Calculated properties

With PW91, we obtain for an atomically thin sheet of InTe a calculated E$_g$^dir of 1.437 eV. Calculations on InGa5P6 (Cm) with HSE06@PBE yield a calculated E$_g$^dir of 1.799 eV. Calculations on Hf3ZrS8 (I-42m) with HSE06@PBE yield a calculated E$_g$^dir of 2.209 eV. Calculations on ordered In$_{0.8}$Ga$_{0.2}$Sb$_{0.6}$P$_{0.4}$ (Imm2) with r²SCANh yield a calculated E$_g$^dir of 0.642 eV. With GGA-PBE, we obtain for Ga$_2$CS (P3m1) (remark: doubtful) a calculated E$_g$^dir of 1.050 eV. Calculations on MgCd$_5$S$_3$Se$_3$ (P3m1) with r²SCAN yield a calculated E$_g$^dir of 1.292 eV. Calculations on α-quartz SiO$_2$ with PBE0@PBE yield a calculated E$_g$^dir of 8.743 eV. Experimentally, SiO2 (P42/mnm) has an optical gap of 8.75 eV (single crystal, 290 K, optical absorption threshold). With LDA+U, we obtain for Pb3SnTi2O9 (Pmm2) a calculated E$_g$^dir of 1.915 eV. With GW (G0W0 from PBE), we obtain for 2H-WSe2 (P63/mmc) (-4.5% biaxial strain in the (0001) plane) a calculated E$_g$^dir of 1.793 eV. Measurements on unstrained WSe2 (P63/mmc) find a smallest direct gap of 1.69 eV (0 K, reflectance of the A exciton). With HSE06@PBE, we obtain for ordered Mg$_{0.5}$Hg$_{0.5}$I$_2$ (P$\bar{4}$m2) a calculated E$_g$^dir of 2.676 eV. Calculations on SrTiO3 (Amm2) (-3% uniaxial strain along [001]) with GW (G0W0 from LDA) yield a calculated E$_g$^dir of 3.632 eV. As measured, unstrained SrTiO3 (cubic perovskite, Pm-3m) has a smallest direct gap of 3.75 eV. Calculations on Rb$_2$PbO$_3$ (Cmcm) (uniaxially strained by +1.6% along [100], zero transverse strain) with HSE06@PBE yield a calculated E$_g$^dir of 2.755 eV. Calculations on sinoite (Si$_2$N$_2$O) (+2.4% [010] uniaxial strain) with PBE+D3(BJ) yield a calculated E$_g$^dir of 4.875 eV. Calculations on Ga$_3$P$_2$N (Cmc2$_1$) with HSE06@PBE yield a calculated E$_g$^dir of 2.651 eV. Calculations on LiNbO$_3$ (P4/mbm) with HSE06@PBE yield a calculated E$_g$^dir of 3.981 eV. In experiments on LiNbO3 (R3c), the smallest direct gap is 4.3 eV (single crystal, 298 K, direct transition). With GGA-PBE, we obtain for Cs2YAgF6 (Fm-3m) (+4.5% biaxial strain in the (110) plane, other dimensions held) a calculated E$_g$^dir of 3.579 eV. With GGA-PBE, we obtain for ordered Cd$_{0.5}$Zn$_{0.5}$WO$_4$ (P2) (-1.5% biaxial strain parallel to (010)) a calculated E$_g$^dir of 3.033 eV. Calculations on ordered Mg$_{0.375}$Zn$_{0.625}$O (Pm) (+2% [001] uniaxial strain) with GGA-PBE yield a calculated E$_g$^dir of 1.510 eV. With HSE06, we obtain for B$_6$P (R$\bar{3}$m) (+0.5% [0001] uniaxial strain) a calculated E$_g$^dir of 3.497 eV. Calculations on Sc$_2$InN$_3$ (P$\bar{3}$m1) with HSEsol yield a calculated E$_g$^dir of 3.342 eV. Calculations on marcasite-type RuAs$_2$ (Pnnm) with GGA-PBE yield a calculated E$_g$^dir of 0.808 eV. With HSE06@PBE, we obtain for TlPbCl$_2$Br (Pmma) (3 GPa) a calculated E$_g$^dir of 2.322 eV. With GW (G0W0 from PBE), we obtain for ZrSSe (P3m1) a calculated E$_g$^dir of 1.524 eV. Calculations on orthorhombic La$_2$TiO$_5$ with r²SCAN0 yield a calculated E$_g$^dir of 6.234 eV. With GW (G0W0 from PBE), we obtain for ZnF$_2$ (Fm$\bar{3}$m) a calculated E$_g$^dir of 7.295 eV. In experiments on ZnF2 (P42/mnm), the band gap is 7.0 eV. Calculations on 2H-CuAlO2 (P63/mmc) with PBEsol+D3(BJ) yield a calculated E$_g$^dir of 2.464 eV. With GGA-PBEsol, we obtain for Na2OsO4 (P-62m) (-3.6% biaxial strain in the (0001) plane) a calculated E$_g$^dir of 0.393 eV. With HSE06@PBE, we obtain for Cd$_3$SeTe$_2$ (P3m1) (uniaxially strained by -3.6% along [0001], zero transverse strain) a calculated E$_g$^dir of 1.179 eV. Calculations on an atomically thin sheet of Sb$_2$S$_3$ with HSE06 yield a calculated E$_g$^dir of 1.361 eV. Calculations on HfTiSi2C4 (P3m1) (+1.5% biaxial strain in the (0001) plane) with GW (G0W0 from PBE) yield a calculated E$_g$^dir of 1.603 eV. With GW (G0W0 from PBE), we obtain for rock-salt AgBr (Fm-3m) a calculated E$_g$^dir of 3.727 eV. Measurements on AgBr (phase not stated) find a smallest direct gap of 4.44 eV (4.2 K, exciton peak plus binding energy, optical absorption). Calculations on ordered Sc$_{0.5}$Al$_{0.5}$N (P4/mmm) (+1% [100] uniaxial strain) with B3LYP yield a calculated E$_g$^dir of 2.266 eV.